Calculated properties

1. ordered CoS0.5Se0.5 (I-42d, No. 122): r²SCAN electronic density of states near the Fermi level (within about 0.2 eV) 1.054 states/eV per atom
2. Pb3BiO6 (R-3, No. 148): HSE06 (remark: doubtful: it includes the strain energy of another functional's geometry) E_f -0.9 eV/atom
3. Ga4NP2As (Cm, No. 8), uniaxially strained by +1.5% along [001]: SOGGA cell volume per atom 18 Å3/atom
4. YbI2 (Pnnm), +5.4% shear strain between [001] and [100]: r²SCAN strong optical absorption onset E_onset at 10 μm⁻¹ 5.005 eV, spectral reflectance at 589 nm 11.71 %, index of refraction n for 589 nm light 2.040, optical constant k at λ = 589 nm 0.000, index of refraction n for 193 nm light 2.562, optical constant k at λ = 193 nm 1.472
5. InAl4N4As (I-4, No. 82): HSE06 calculated energy gap 2.6 eV
6. Cs2MnF2Br4 (I4/mmm, No. 139), at the lattice parameters of Cs2MnF2Cl4: PBEsol largest atomic spin magnetic moment 2.843 Bohr magnetons
7. Al2B6N5P3 (P3m1, No. 156), ε = +2% along [1-100], all other strain components zero: r²SCAN0 calculated lowest direct bandgap 2.532 eV, optical transition energy (median) 9.259 eV
8. BaAgZn6 (P4/mmm, No. 123): PBEsol electronic density of states near the Fermi level (within about 0.2 eV) 0.484 states/eV per atom
9. LaPdIn4Ga2 (P4/mmm): SevenNet-0 (machine-learned potential) lowest optical phonon frequency at Γ (imaginary shown as negative) 30.62 cm⁻¹
10. SiO2 (P6322), -1.6% uniaxial strain along [11-20]: PBEsol calculated lowest direct bandgap 5.595 eV; vs measured: unstrained SiO2 (P42/mnm): optical gap = 8.75 eV (single crystal, 290 K, optical absorption threshold)
11. Th3P4-type Sm3S4: TM net magnetic moment μ 2.3 μB/atom
12. Ba2TlPCl2 (P-6m2, No. 187), ε = -2.25% along [1-100], all other strain components zero: rev-vdW-DF2 (remark: without LO-TO splitting) highest optical phonon frequency at Γ 252 cm⁻¹
13. LiNbRhIn (F-43m, No. 216): HSE06 compression modulus 155 GPa
14. RbRh3O6 (C2/m): PET-OMat-S (machine-learned potential) (remark: without LO-TO splitting) highest optical phonon frequency at Γ 535 cm⁻¹
15. Co4Ni3Cu (P2/m), -2% uniaxial strain along [010]: SevenNet-l3i5 (machine-learned potential) elastic strain energy 3.984 meV per atom, uniaxial stress (tension positive) -6.001 GPa
16. C7H5NO5 (P-1, No. 2): r²SCAN+D3(BJ)-ATM cell volume per atom 10 Å3/atom; vs measured: volume = 9.91 Å³/atom (120 K, diffraction)